Simulation summary

SevenNet-l3i5+D3(BJ) (machine-learned potential) run on CdGeCl6 (R3) finished: elastic modulus C44 = 4.13 GPa, Hill-averaged Poisson ratio = 0.289
LAK run on γ-triphosphorus pentanitride, (100) surface plane, 3.9 Å film (remark: doubtful: it includes the strain energy of another functional's geometry) finished: surface formation energy = 2.89 J/m2
DFT (PBE) run on CoFe (Cmmm) finished: V/N = 11.5 A^3/atom; vs experiment: CoFe (Pm-3m): volume = 11.66 Å³/atom (diffraction)
DFT (PBE) run on tetragonal ZrSn₂GeO₈ (I4̄, tetragonal), neutral tin vacancy (V(Sn)) (4-fold site), 24-atom cell, from the pure elements finished: E_form = 10.02 eV